Simulation summary

formula	symmetry	case	functional	remark	result	lab value
akimotoite (magnesium metasilicate)	-	-	PBE+D3(BJ)	-	computed smallest direct gap 6.144 eV	MgSiO3 (enstatite, Pbca): band gap = 8.8 eV (300 K, normal-incidence specular reflectance)
WMoS4	-	freestanding sheet, ε_biax = -1% in plane	GLLB-SC	-	mean electron mass 0.40 m_e	-
Hf3Nb2Mo3N8	Pm	+1.5% uniaxial strain along [100]	PET-OMat-S (machine-learned potential)	-	energy relative to the unstrained cell 2.307 meV/atom; uniaxial stress, positive in tension 4.405 GPa	-
Ge2SSe	P21/m	-	GW (G0W0 from PBE)	-	computed smallest direct gap 1.418 eV	Ge2SSe (alloy, Pnma): smallest direct gap = 1.38 eV (polarised absorption and photoreflectance)
chromium niobate	Cmcm	constrained to the CrVO4 lattice	PBEsol	doubtful	hole mass (harmonic mean over directions) 2.323 m_e	-
trizinc diantimonide	Pn-3m	-	PET-OMat-S (machine-learned potential)	-	volume 26 Å³/atom	-
ScAl2F9	P4/mmm	-	PET-MAD-S 1.6+D3(BJ) (machine-learned potential)	-	bulk modulus 116 GPa	-
Mg5ZnSe6	P4/mmm	-	PBEsol	-	mean electron mass 0.31 m_e	-
sodium indate	R-3m	-	PBEsol	-	mean electron mass 0.27 m_e	-
TiSeTe	-	freestanding sheet	r2SCAN+D3(BJ)-ATM	-	computed band gap 0.0 eV	-
Hf2Ta3C5	R-3m	under uniaxial strain of +1% in the [1-100] direction	PW91	-	density of states within about 0.2 eV of the Fermi level 0.255 states/eV per atom	-
GeSb2S4	I-4m2	-	PBEsol	-	density 4.688 g/cm³; mean distance to the nearest neighbour 2.683 Å; lattice constant a 5.421 Å; lattice constant c 10.71 Å; mean distance from the S site to its first shell of neighbours 2.704 Å	-